Simulation summary

Within PBEsol, rhombohedral In₂Ga₃P₂As₃ (#160) is found to have a ΔHf of -0.26 eV per atom.
Within WC, trigonal Mg₃Cd₃Se₅Te (#156) (-2.4% strain applied along the [0001] axis) is found to have a calculated minimum direct energy gap of 0.483 eV.
rhombohedral Sr₂BiSbO₆ (#148) was studied in r2SCAN, where its lowest zone-center optical phonon frequency (negative if imaginary) equals 69.19 cm⁻¹, its mean clamped-ion dielectric constant equals 4.599, its directionally averaged long-wavelength refractive index equals 2.144 and its birefringence (ne − no) equals -0.082.
CdHe2TiF6 (Fm-3m) was studied in LDA, where its ΔHf equals -2.51 eV per atom.
cubic intermetallic ScNiCuAl (#216) was studied in MACE-MPA-0 (machine-learned potential) (remark: without LO-TO splitting), where its highest optical phonon frequency at Γ equals 268 cm⁻¹.
Within PET-OMat-S (machine-learned potential), rocksalt gallium nitride (remark: without LO-TO splitting) is found to have a highest optical phonon frequency at Γ of 207 cm⁻¹. Experiment gives GaN (F-43m) a highest zone-centre phonon of 552 cm⁻¹.
Within r²SCAN+D3(BJ)-ATM, monoclinic barium strontium silver selenide BaSr₃Ag₄Se₆ (#8) is found to have a calculated band gap Eg of 1.40 eV.
trigonal lithium gadolinium arsenide Li₃GdAs₂ (#164) was studied in PBEsol, where its lowest zone-center optical phonon frequency (negative if imaginary) equals 114.4 cm⁻¹.
Within PBEsol, orthorhombic rhodium tantalum oxide RhTaO₄ (#65) is found to have an atomic volume of 11.0 Å³/atom.
Within PBEsol, Cs2MgZnSTe2 (Cm) (remark: without LO-TO splitting) is found to have a highest optical phonon frequency at Γ of 381 cm⁻¹.
Within HISS, cubic intermetallic VIr (#221) is found to have a calculated band gap Eg of 0.00 eV.
Within r²SCAN+D3(BJ), monoclinic Hg₃Zn₃S₄Te₂ (#8) is found to have an electron effective mass m* of 0.08 m_0.